First-principles data

## CsAsBr4 in Cmmm
PBEsol results
energy of formation: -1.0 eV/atom

## ferroelectric lithium metatantalate in No. 161, +2.4% biaxial strain in the (11-20) plane
PBEsol results
hole mass (harmonic mean over directions): 1.737 m_e
energy relative to the unstrained cell: 10.05 meV/atom
mean in-plane stress, positive in tension: 6.443 GPa

## LaIrGe in I41md
PBEsol results
energy of formation: -0.8 eV/atom

## InTe in C2/m
PBE+D3(BJ) results
remark: doubtful: the gap is so narrow that the bands may be crossed or inverted
calculated band gap: 0.1 eV
lab value: InTe (I4/mcm): band gap = 0.22 eV (polycrystal, optical absorption)

## Er2Fe3Al9 in Cmcm
PBE results
volume: 16 Å³/atom

## ordered Cd0.75Hg0.25S0.75Se0.25 in No. 156, +1.2% shear strain between [1-100] and [11-20]
PBE results
remark: doubtful: the gap is so narrow that the bands may be crossed or inverted
calculated smallest direct gap: 0.104 eV

## ScAl4BN6 in No. 156
PBE results
density: 3.255 g/cm³
mean distance to the nearest neighbour: 1.838 Å
lattice constant a: 3.109 Å
lattice constant c: 15.10 Å
mean distance from the Sc site to its 4 nearest neighbours: 2.038 Å

## Al4Te2SeS in P3m1, +3% biaxial strain in the (0001) plane, other dimensions held
PBE+D3(BJ) results
energy relative to the unstrained cell: 14.39 meV/atom
mean in-plane stress, positive in tension: 2.761 GPa

## ordered Sn0.125Ge0.75Si0.125 in No. 8, +3% biaxial strain in the (001) plane
GFN1-xTB (tight binding) results
volume: 26 Å³/atom

## ordered Zr0.5Ti0.5O2 in No. 65, +1% biaxial strain in the (001) plane
PBE results
hole mass (harmonic mean over directions): 2.366 m_e
energy relative to the unstrained cell: 2.306 meV/atom
mean in-plane stress, positive in tension: 3.172 GPa

## NbSiC2 in R3m, +3.6% shear strain between [11-20] and [1-100]
PBE results
density of states within about 0.2 eV of the Fermi level: 0.471 states/eV per atom
mean Fermi velocity: 3.303 10⁵ m/s
energy relative to the unstrained cell: 6.278 meV/atom
shear stress: 4.497 GPa

## MgNiSiO4 in No. 62
PBE+U results
largest spin moment on one atom: 1.800 μB

## LaSn2 in Cmce
PBEsol results
density of states within about 0.4 eV of the Fermi level: 0.669 states/eV per atom

## MnSb4 in No. 12
PBEsol results
calculated band gap: 0.0 eV

## MgSnAs2 in No. 46
PBE results
energy of formation: -0.1 eV/atom

## D022 VNi3 in I4/mmm
PBE results
volume: 11 Å³/atom
lab value: volume = 11.31 Å³/atom (diffraction)